First-principles data

r²SCAN+rVV10 predicts that FePdP (space group P4/nmm) has a ΔH_f of -0.38 eV/atom. HISS predicts that Zr2Zn3 (space group P4/mbm, tetragonal) has an electronic density of states near the Fermi level (within about 0.4 eV) of 0.273 states/eV per atom. hybrid DFT (HSE06) predicts that the (010) surface of Zr2CoS4 (space group Cm) (8.9 Å film) (remark: doubtful: it includes the strain energy of another functional's geometry) has a surface formation energy of 0.69 J m-2. BLYP gives a neutral Ga-on-Mg antisite defect (GaMg) in Mg3Ru2Ga3 (space group P-62m, hexagonal) (24-atom cell, μ_i = μ_i(pure element)) (remark: doubtful: it includes the strain energy of another functional's geometry) a formation energy E_f of 0.10 eV. DFT (r2SCAN) gives a neutral Ti-on-W antisite (next to 12 Ti and 2 W) in TiW (space group Pmmn) (32-atom cell, Ti-rich) a formation energy E_f of 0.37 eV. r²SCAN+rVV10 predicts that Mn replacing Cu (MnCu) (site 1 of 4) in PdAu2Cu4Sn5 (space group P3m1, trigonal) (on 1 of 12 sublattice sites) (remark: doubtful) has a total spin moment m_s of the cell of 3.392 μB. PET-OMat-S (machine-learned potential) predicts that HfZr5N5 (space group C2/m, monoclinic) has a ΔH_f of -1.68 eV/atom. hybrid DFT (HSE06) predicts that MgNiIn5 (space group P4/mmm, tetragonal) has an electronic density of states near the Fermi level (within about 0.4 eV) of 0.351 states/eV per atom. DD-r²SCANH gives S replacing O (SO) (site 1 of 3) in MgZn2O3 (space group Cc, monoclinic) (on 1 of 18 sublattice sites) a calculated width of the largest electronic gap close to E_F of 4.151 eV and a calculated energy separation between the highest filled and lowest empty states of 4.151 eV. In the lab, MgZn2O3 (alloy, P63mc) shows a band gap of 3.99 eV (film, optical transmission). DFT (r2SCAN) gives Ta replacing Hf (TaHf) in Ba3Hf2ZrO9 (space group P-3m1, trigonal) (on 1 of 6 sublattice sites) an energy of substitution of 2.80 eV. TM gives Cs2PoI6 (space group Fm-3m, cubic) a volume per atom of 45.0 A^3/atom. When it is measured, the volume is 45.52 Å³/atom (diffraction). vdW-DF3-opt2 predicts that Ge2TeSe (space group P4/mmm, tetragonal) has a G_Hill of 44.42 GPa, a polycrystalline Young's modulus (Hill) of 105.2 GPa and a Poisson's ratio (Voigt–Reuss–Hill average) of 0.185. hybrid DFT (HSE06) predicts that Ni2AuSn2(11-20) surface (space group P3m1, trigonal) (8.5 Å thick film) has a workfunction of 4.65 eV. HISS gives a neutral Se vacancy (site 3 of 3) in PdNb2Se6 (space group C2/m) (27-atom cell) an electronic density of states near the Fermi level (within about 0.4 eV) of 0.230 states/eV per atom. TM predicts that a neutral C vacancy (next to 3 Ti and 3 V) in WTi2VC4 (space group R-3m) (32-atom cell) has an electronic density of states near the Fermi level (within about 0.4 eV) of 0.389 states/eV per atom. DFT (LDA) predicts that KGaH2 (space group Cmcm, orthorhombic) has an electron effective mass m* of 0.12 m0.